First-principles data

Calculations on bromine on the iodine site in monoclinic SbSI in C2/m (sublattice concentration 1/12) with DD-PBE0 yield a calculated maximum bandgap in the neighbourhood of the Fermi energy of 1.955 eV and a calculated energy of the lowest unoccupied state relative to the highest occupied state of 1.955 eV. Measurements on undoped SbSI (phase not stated) find a band gap of 1.84 eV (indirect, microrods).
With MACE-MPA-0 (machine-learned potential), we obtain for tetragonal Co4Pt3Pd2Ni in P4/mmm a bulk modulus of 205 GPa.
With DFT-PBEsol, we obtain for the (100) surface of HfTi2Si2 in P4/mbm (10.3 Å film) a calculated energy gap of 0.00 eV.
With r2SCAN+rVV10, we obtain for Lu substituting for Y (site 2 of 2) in SrY4Se5 in R-3m (6.25% Lu) an electronic DOS in a window of about ±0.4 eV centered on the Fermi energy of 0.398 states/eV per atom.
Calculations on an orthorhombic Ca2LaIr(001) slab in Pnma (thickness t = 9.8 Å) with DFT-HSE06 yield a work function φ of 2.67 eV.
With DFT-HSE06, we obtain for the (010) surface of Si2GeSn in Fmm2 (9.7 Å film, hydrogen-capped) a calculated energy gap of 1.25 eV.
With DFT-PBEsol, we obtain for a trigonal RbNiInCl6(11-20) slab in P312 (thickness t = 12.7 Å) a maximum spin magnetic moment on a single atom of 1.460 μB.
With DFT-r2SCAN, we obtain for a (001) film of Ag2Cu3Al (about 13 Å thick (on the ordered crystal's own axes)) an electronic DOS in a window of about ±0.2 eV centered on the Fermi energy of 0.275 states/eV per atom.
With DFT-HSE06, we obtain for neutral tellurium on the zirconium site (next to 12 Zr) in cubic Zr7Te in Fm-3m (periodic cell with 32 atoms) an electronic DOS in a window of about ±0.4 eV centered on the Fermi energy of 0.840 states/eV per atom.
With DFT (LDA), we obtain for tetragonal Ba2IrO4 in P4/mmm (remark: not the ground state; doubtful: the moment doesn't fit the electron count, so bands are partly filled on this k-mesh) a calculated energy of the lowest unoccupied state relative to the highest occupied state of 0.000 eV.
With optB88-vdW, we obtain for a neutral silicon vacancy (next to 4 Hf, 1 Si and 4 Ta) in monoclinic Hf2Ta3Si4 in P2_1/c (relative to the pure elements, supercell of 36 atoms) (remark: doubtful: it includes the strain energy of another functional's geometry) an E_f of 2.22 eV.
Calculations on a hexagonal CaAgBi(10-10) slab in P6_3mc (thickness t = 8.3 Å) with PET-OMAD-S (machine-learned potential) yield an E_surf of 0.84 J/m2.
Calculations on a trigonal HgSnS(11-20) slab in P3m1 (thickness t = 9.9 Å) with DFT (LDA) yield an electron affinity (EA) of 4.02 eV.
With r2SCAN+rVV10, we obtain for a cubic V2MoCr(110) slab in Fm-3m (thickness t = 12.6 Å) an E_surf of 3.29 J/m2.
Calculations on a neutral indium vacancy (site 2 of 6) in monoclinic In6TeS2Se3 in Cm (relative to the pure elements, supercell of 36 atoms) with r2SCAN+D4+SOC (remark: doubtful: it includes the strain energy of another functional's geometry) yield an E_f of 2.70 eV.
With DFT-PBEsol, we obtain for nitrogen on the arsenic site (next to 4 In) in monoclinic In3Ga2As2Sb3 in C2 (sublattice concentration 1/6) a substitution energy of 1.38 eV.
Calculations on a tetragonal MgLaPd2Zn(100) slab in I-4m2 (thickness t = 8.0 Å) with SOGGA (remark: doubtful: it includes the strain energy of another functional's geometry) yield an E_surf of 1.22 J/m2.
Calculations on a sheet of rhombohedral BiSbSe2Te in R3m (2-layer stack) with r2SCAN+D3(BJ) yield an electron affinity (EA) of 4.70 eV.
Calculations on trigonal BaHfAs2O8 in P-3 with DFT-r2SCAN yield a lattice parameter along the a axis of 5.278 Å and a c of 7.686 Å.
Calculations on an AlB2-type TiB2(10-11) slab (thickness t = 10.1 Å) with DFT-r2SCAN yield a work function φ of 4.54 eV. In experiments on TiB2 (P6/mmm), the work function is 4.1 eV (298 K).
Calculations on an orthorhombic Sr2SnO4(110) slab in Cmce (thickness t = 7.8 Å) with HISS yield a calculated energy gap of 4.78 eV. When bulk Sr2SnO4 (Cmce) is measured, the optical gap is 4.6 eV (roughly, at an unstated temperature, by optical absorption).
Calculations on a (11-20) film of La3ZnN (about 11 Å thick (on the ordered crystal's own axes), with Lu for the outermost La) with DFT-PBEsol yield a work function φ of 2.67 eV.
With DFT-PBEsol, we obtain for neutral calcium on the palladium site in trigonal Ca6Pd2Ge in P31m (relative to the pure elements, supercell of 27 atoms) an E_f of 2.45 eV.
With DFT-HSE06, we obtain for an orthorhombic TiCo(001) slab in Cmcm (thickness t = 4.0 Å) a calculated energy gap of 0.00 eV. Experiment gives bulk TiCo (Pm-3m) a band gap of 0 eV (a metal, no gap).